According to HSE06+D3(BJ), C6H5BrN2 in #2 (remark: doubtful: the cell isn't fully relaxed) has a calculated direct gap Eg,dir of 3.034 eV and a direction-averaged hole mass mh (harmonic mean) of 4.198 m_0.
According to GAM, Cs2K2ZrSe4 in #21 has a calculated direct gap Eg,dir of 1.896 eV.
According to HSE06+D3, C8H4N2 in #14 (at 3 GPa) has a calculated direct gap Eg,dir of 3.857 eV.
According to PBEsol, high quartz (SiO2) (+1.2% uniaxial strain along [0001]) has a calculated direct gap Eg,dir of 5.672 eV. In the lab, unstrained SiO2 (P42/mnm) shows an optical gap of 8.75 eV (single crystal, 290 K, optical absorption threshold).
At the HSE06 level, Al4B2N2As3P in #1 shows a calculated direct gap Eg,dir of 0.965 eV and a median ħω of optical transitions of 6.046 eV.
According to DD-r2SCANH, ordered YGa2Sc0.5Al0.5N4 in #38 (-3% uniaxial strain along [001], other dimensions held) has a calculated direct gap Eg,dir of 3.334 eV and a median ħω of optical transitions of 7.832 eV.
At the HSE06 level, ordered Li0.5K0.5PbCl3 in #146 (on the lattice of LiAgPb2Cl6) shows a calculated direct gap Eg,dir of 4.707 eV and a median ħω of optical transitions of 7.807 eV.
According to HSE06+D3(BJ), TiSn2S4Se2 in #164 (on the lattice of HfSn2S4Se2) has a calculated direct gap Eg,dir of 1.317 eV.